{"formula": "TaW7", "sg": "C2/m", "case": "(001) biaxial strain, ε∥ = -2.25%, ε⊥ = 0", "xc": "GGA-PBEsol", "DOS within ~0.2 eV of EF [states/eV per atom]": 0.394, "strain energy [meV per atom]": 38.87, "average in-plane stress (tensile positive) [GPa]": -18.04}
{"formula": "Cr2Ge6Ti", "sg": "C222", "case": "(001)-plane biaxial strain: -1.5%", "xc": "GGA-PBEsol", "remark": "doubtful", "DOS within ~0.2 eV of EF [states/eV per atom]": 0.345, "spin polarization near EF [%]": -19.56}
{"formula": "fcc Ir", "sg": "Fm-3m", "xc": "GGA-PBE", "DOS within ~0.2 eV of EF [states/eV per atom]": 0.951, "average Fermi velocity [10⁵ m/s]": 7.722, "arithmetic mean of the Voigt and Reuss shear moduli [GPa]": 208.7, "isotropic Young's modulus in the Voigt–Reuss–Hill (VRH) scheme [GPa]": 520.0, "stiffness matrix element C11 [GPa]": 546.6, "stiffness matrix element C12 [GPa]": 238.1, "expt.": "shear modulus = 209 GPa (polycrystal, 298 K), Young's modulus = 528 GPa (fcc, 293 K), C11 = 580 GPa (fcc, 298 K), C12 = 242 GPa (single crystal, 300 K)"}
{"formula": "MgCu2-type Al2Ca", "case": "(001) biaxial strain, ε∥ = +3%, ε⊥ = 0", "xc": "GGA-PBEsol", "DOS within ~0.2 eV of EF [states/eV per atom]": 0.469, "strain energy [meV per atom]": 16.24, "average in-plane stress (tensile positive) [GPa]": 3.866}
{"formula": "NiSi", "sg": "Pmmn", "xc": "r2SCAN meta-GGA", "DOS within ~0.2 eV of EF [states/eV per atom]": 0.253, "average Fermi velocity [10⁵ m/s]": 6.040}
{"formula": "rutile MoO2", "sg": "P42/mnm", "case": "at 5 GPa, started as rutile", "xc": "r2SCAN meta-GGA", "DOS within ~0.2 eV of EF [states/eV per atom]": 0.198, "spin polarization near EF [%]": 100, "highest spin moment of any atom [Bohr magnetons]": 1.899}
{"formula": "Mo2N", "sg": "R-3m", "xc": "r2SCAN meta-GGA", "DOS within ~0.2 eV of EF [states/eV per atom]": 0.541, "average Fermi velocity [10⁵ m/s]": 4.068}
{"formula": "Hf3N5Nb2", "sg": "R-3m", "case": "at 6 GPa", "xc": "DFT-LDA", "DOS within ~0.2 eV of EF [states/eV per atom]": 0.319}
{"formula": "AgIn3Ni", "sg": "P3m1", "case": "(10-10)-plane biaxial strain: +1%", "xc": "DFT-LDA", "DOS within ~0.2 eV of EF [states/eV per atom]": 0.303}
{"formula": "NbTaV", "sg": "Imma", "xc": "rSCAN", "DOS within ~0.2 eV of EF [states/eV per atom]": 0.905}
{"formula": "Ga3NAs2", "sg": "P3m1", "xc": "r²SCAN+D3(BJ)", "DOS within ~0.2 eV of EF [states/eV per atom]": 0.091}
{"formula": "CoMoNbRu", "sg": "Pmmm", "case": "(100) biaxial strain, ε∥ = +1%, ε⊥ = 0", "xc": "r2SCAN meta-GGA", "DOS within ~0.2 eV of EF [states/eV per atom]": 1.015, "average Fermi velocity [10⁵ m/s]": 4.645}